Task: estimate the LDA result for the (0001) surface of ordered Sn₀.₅Ge₀.₅ (space group R-3m, No. 166) (7.2 Å film, hydrogen-capped).
Answer: E_vac − E_VBM 4.5 eV

Task: estimate the rev-vdW-DF2 result for BaLiAgGeSe4 (space group I-4).
Answer: calculated max. energy gap near EF 0.861 eV and calculated energy gap between occupied and unoccupied states 0.861 eV

Q: What does SevenNet-0 (machine-learned potential) give for ordered Ta₀.₅Nb₁.₅VC₃ (space group C2/m, No. 12)?
A: The lowest optical-branch frequency at the BZ center (negative for an imaginary mode) is 78.18 1/cm.

Q: What does r2SCAN give for the (11-20) surface of 1H-CaAlSi (space group P-6m2, No. 187) (6.3 Å film)?
A: The electron work function is 4.1 eV.

Task: estimate the PBE result for the (110) surface of Fe₂CoPd (space group P4/mmm, No. 123) (7.8 Å film).
Answer: net spin moment 2.0 μB/atom

Q: What does PBEsol give for Cd6SnSb (space group P4/mmm) (remark: doubtful)?
A: The N(E) within ~0.4 eV of EF is 0.314 states/eV per atom.

Task: estimate the PBEsol result for the (11-20) surface of InAu₂Bi (space group P-6m2, No. 187) (4.4 Å film).
Answer: nearest-neighbor distance averaged over all atoms 2.777 Å, height difference between the highest and lowest nuclei in the film 3.014 Å and shortest interatomic distance 2.757 Å

Task: estimate the PBE0 result for Va_Cd⁰ (next to 3 As, 3 Cd and 1 P) in MgCd₂PAs (space group P3m1, No. 156) (30-atom cell).
Answer: calculated max. energy gap near EF 0.848 eV and calculated energy gap between occupied and unoccupied states 0.000 eV

Task: estimate the HSE06 result for the (11-20) surface of Cs₂PdC₂ (space group P-3m1, No. 164) (5.8 Å film).
Answer: calculated electronic band gap 1.2 eV

Q: What does HSE03 give for the (010) surface of ordered Hf₀.₅Zr₀.₅O₂ (space group Pmmn, No. 59) (5.4 Å film)?
A: The electron affinity is 1.9 eV.

Task: estimate the PBEsol result for Sn3PbS4 (space group Pm-3m) (remark: doubtful: the cell and its end members may not have kept one structure).
Answer: energy relative to the composition-weighted average of PbS and SnS in their Fm-3m forms 6.042 meV/atom

Task: estimate the PBEsol result for a neutral As-on-In antisite (site 3 of 4) in In4AlAs5 (space group Cm) (30-atom cell, from the pure elements) (remark: doubtful: it includes the strain energy of another functional's geometry).
Answer: formation energy E_f 1.6 eV

Q: What does PBE give for Na₂LiGa₃S₃Se₃ (space group P31m, No. 157)?
A: The K0 is 44 GPa.

Task: estimate the PBEsol result for Rh_Ru⁰ in RuRhAl₂ (space group P4/mmm, No. 123) (32-atom cell).
Answer: average outward displacement of the defect's nearest neighbors 0.018 Å and largest atomic shift in the host crystal 0.018 Å

In experiments on YNi2 (Fd-3m), the volume is 15.26 Å³/atom (diffraction).
Task: estimate the PBE result for YNi₂ (space group Fd-3m, No. 227).
Answer: volume 15 Å³/atom

Q: What does PBEsol give for ZrTaVSi₆ (space group P2, No. 3)?
A: The N(E) within ~0.4 eV of EF is 0.299 states/eV per atom and the energy relative to the composition-weighted average of ZrTa₂Si₆ and ZrV₂Si₆ in their C222 forms is 7.705 meV/atom.

Q: What does PBE+D3(BJ) give for Va_S⁰ (site 3 of 3) in ordered MoS₁.₅Se₀.₅ (space group P-3m1, No. 164) (36-atom cell, from the pure elements)?
A: The formation energy E_f is 3.3 eV.

Task: estimate the PBE result for IrRhPt₂O₈ (space group Immm, No. 71).
Answer: formation enthalpy -0.6 eV/atom

Experiment gives SrTe (Fm-3m) a = 6.65 Å (rock salt).
Task: estimate the r2SCAN result for rock-salt SrTe (space group Fm-3m).
Answer: a-axis length 6.706 Å

Q: What does r2SCAN give for Va_S⁰ (site 1 of 3) in ordered CdS₀.₅Se₀.₅ (space group Cm, No. 8) (36-atom cell)?
A: The average outward displacement of the defect's nearest neighbors is -0.201 Å and the largest atomic shift in the host crystal is 0.693 Å.

Task: estimate the PBEsol result for the (10-10) surface of ordered Ta₀.₅Nb₀.₅N (space group P-3m1, No. 164) (7.6 Å film) (remark: doubtful: it includes the strain energy of another functional's geometry).
Answer: surface energy γ 2.5 J/m2

Q: What does MACE-MPA-0 (machine-learned potential) give for a neutral Ba vacancy in BaTiO3 (space group Amm2) (under +2.4% of biaxial strain in the (001) plane, 30-atom cell, from the pure elements)?
A: The formation energy E_f is 8.3 eV.

Task: estimate the PBEsol result for a neutral Ti vacancy (next to 2 C and 4 N) in Hf3Ti3C2N4 (space group Cm) (36-atom cell, from the pure elements).
Answer: formation energy E_f 4.5 eV

Task: estimate the PBE result for Zn_Si in ordered PdGe₀.₅Si₀.₅ (space group Pmc2₁, No. 26) (1 in 8).
Answer: N(E) within ~0.4 eV of EF 0.274 states/eV per atom